DFT results

formula & symmetry & case & theory & result & experimental value \\
\hline
Pt2Pb5 & R-3m & - & r2SCAN & lattice constant a 4.742 Å; lattice constant c 29.09 Å; density 12.54 g/cm³; mean distance to the nearest neighbour 2.916 Å & - \\
orthorhombic BaRu₂Ge₂ & Fddd & +3% (010) biaxial strain & r2SCAN & lattice constant a 6.672 Å; lattice constant b 10.33 Å; lattice constant c 13.00 Å; density 7.188 g/cm³; mean distance to the nearest neighbour 2.625 Å; shortest distance from Ba to its first shell of neighbours 3.360 Å & - \\
triclinic TeSe₃O & P1 & - & PBEsol & lattice constant a 4.059 Å; lattice constant b 6.240 Å; lattice constant c 9.762 Å; density 5.285 g/cm³; mean distance to the nearest neighbour 2.246 Å; shortest distance from O to its first shell of neighbours 1.991 Å & - \\
monoclinic Cd₅Zn₂STe₆ & Cm & - & r2SCAN & lattice constant a 14.79 Å; lattice constant b 4.475 Å; lattice constant c 13.45 Å; density 5.585 g/cm³; mean distance to the nearest neighbour 2.651 Å; β of the conventional cell 95.44 ° & - \\
cubic MnGe & P2₁3 & -2% (111) biaxial strain & PBEsol & lattice constant a 4.641 Å; density 8.485 g/cm³; mean distance to the nearest neighbour 2.367 Å; shortest distance from Ge to its first shell of neighbours 2.353 Å; longest distance from Ge to its first shell of neighbours 2.929 Å; strain normal to the (111) plane 1.407 % & unstrained MnGe (cubic B20 (FeSi type), P213): a = 4.797 Å (single crystal X-ray diffraction) \\
hexagonal KBe₃MnF₉ & P-6c2 & - & PBE+U & lattice constant a 6.761 Å; lattice constant c 9.936 Å & a = 6.661, c = 9.761 Å (benitoite type, X-ray powder diffraction) \\
Te2PtS6 & C2/m & +1.5% uniaxial strain along [010] & HSE06+D3 & lattice constant a 11.93 Å; lattice constant b 3.636 Å; lattice constant c 11.13 Å; density 4.829 g/cm³; mean distance to the nearest neighbour 2.431 Å; shortest distance from Pt to its first shell of neighbours 2.351 Å & - \\
rhombohedral CsPbBr₃ & R-3c & - & HSE06 & lattice constant a 8.456 Å; lattice constant c 20.12 Å; density 4.637 g/cm³; mean distance to the nearest neighbour 3.146 Å & CsPbBr3 (orthorhombic, Pnma): density = 4.87 g/cm³ (300 K) \\